First-principles data

Q: What does MACE-MPA-0 (machine-learned potential) give for ScSr$_{2}$SbO$_{6}$ (space group I4/m, #87)?
A: The volume per atom is 13.4 A^3/atom.

Task: estimate the r²SCAN result for EuBi$_{3}$ intermetallic (space group P4/mmm, #123) (-1.5% biaxial strain parallel to (001)).
Answer: volume per atom 30.9 A^3/atom

Q: What does PET-OMat-S (machine-learned potential) give for barium iron nickel oxide (Ba$_{2}$FeNiO$_{6}$) (space group P4/mmm, #123)?
A: The volume per atom is 13.2 A^3/atom.

Q: What does PBE+D3(BJ) give for MoReS3Te (space group P3m1)?
A: The volume per atom is 18.5 A^3/atom.

Q: What does Stillinger-Weber (force field) give for Cd$_{2}$SeS (space group P$\bar{4}$m2, #115) (under uniaxial strain of +2% in the [100] direction)?
A: The volume per atom is 26.5 A^3/atom.

Q: What does GGA-PBEsol give for a two-dimensional (2D) nanosheet of tungsten molybdenum sulfide (WMoS$_{4}$) (uniaxially strained by +2% along a shortest lattice vector)?
A: The ionization energy is 5.86 eV.

Q: What does MACE-MPA-0 (machine-learned potential) give for Ge$_{2}$ZrNbO$_{6}$ (space group Amm2, #38)?
A: The ΔH$_{f}$ is -2.24 eV atom⁻¹.

Task: estimate the rSCAN result for SiSn (space group F-43m) (-1% uniaxial strain along [111]).
Answer: direction-averaged hole mass m$_{h}$ (harmonic mean) 0.110 m_0, E(ε) − E(0) 1.051 meV/atom and uniaxial stress σ (positive in tension) -1.232 GPa

Task: estimate the SevenNet-0+D3(BJ) (machine-learned potential) result for sodium lithium sulfide (Na$_{5}$LiS$_{6}$) (space group Amm2, #38).
Answer: volume per atom 20.3 A^3/atom

Task: estimate the GGA-PBEsol result for potassium yttrium titanium oxide (KYTi$_{2}$O$_{6}$) (space group P4/mmm, #123).
Answer: volume per atom 11.4 A^3/atom

Task: estimate the r2SCAN+SOC result for HfSn2 (space group P6222) (-1.2% biaxial strain in the (0001) plane).
Answer: near-Fermi-level density of states (DOS, window half-width ≈ 0.2 eV) 0.383 states/eV per atom and half-trace of the in-plane stress tensor (compression negative) -3.026 GPa

Q: What does r²SCAN give for a sheet of AlGa5Se6 (-1.5% biaxial strain in its plane) (remark: doubtful)?
A: The CBM depth below vacuum is 3.40 eV.

Task: estimate the GGA-PBEsol result for ZrSiC$_{2}$ (space group P6$_{3}$mc, #186).
Answer: volume per atom 13.2 A^3/atom

Task: estimate the rev-vdW-DF2 result for platinum tin rhenium sulfide (PtSnReS$_{6}$) (space group P3m1, #156).
Answer: near-Fermi-level density of states (DOS, window half-width ≈ 0.2 eV) 0.275 states/eV per atom, degree of spin polarisation around E$_{F}$ 70.99 % and largest atomic spin magnetic moment 0.797 μ_B

Q: What does GGA-PBEsol give for corundum vanadium trioxide (space group R$\bar{3}$c, #167) (+1.5% biaxial strain in (0001), no Poisson relaxation)?
A: The largest atomic spin magnetic moment is 1.037 μ_B, the E(ε) − E(0) is 6.185 meV/atom and the half-trace of the in-plane stress tensor (compression negative) is 7.355 GPa.
Experiment gives unstrained V2O3 (R-3c) an ordered moment of 1.2 μB (for V).

Q: What does CHGNet 0.3.0+D3(BJ) (machine-learned potential) give for SrHfO$_{3}$ (strontium hafnate) (space group P4/mbm, #127) (+1.5% axial strain along [110] at fixed cross-section)?
A: The E(ε) − E(0) is 2.551 meV/atom and the uniaxial stress σ (positive in tension) is 3.906 GPa.

Q: What does r²SCAN give for AlB3As4 (space group P-43m)?
A: The volume per atom is 16.0 A^3/atom.

Q: What does PBE+D3(BJ) give for ScSbSe$_{2}$Te (space group R3m, #160)?
A: The volume per atom is 26.6 A^3/atom.

Q: What does GGA-PBEsol give for λ-Fe$_{2}$W (remark: doubtful)?
A: The volume per atom is 11.8 A^3/atom.

Q: What does PET-MAD-S 1.6+D3(BJ) (machine-learned potential) give for rutile-type zinc difluoride?
A: The volume per atom is 11.4 A^3/atom.
Experiment gives it a volume of 11.55 Å³/atom (diffraction).

Task: estimate the PET-OMat-S (machine-learned potential) result for KCaI3 (space group P4/mbm).
Answer: volume per atom 44.8 A^3/atom

Q: What does GGA-PBE give for WO3 (space group Pm-3m)?
A: The frequency of the lowest Γ-point optical mode (negative values denote imaginary frequencies) is -276.4 cm^-1.

Task: estimate the PBE+D3(BJ) result for VSn3S8 (space group P2/m) (-1.6% uniaxial strain along [010]).
Answer: net magnetization 0.06 μB per atom

Q: What does PBE+D3(BJ) give for tantalum tungsten sulfide (Ta$_{4}$WS$_{8}$) (space group P$\bar{3}$m1, #164)?
A: The volume per atom is 17.2 A^3/atom.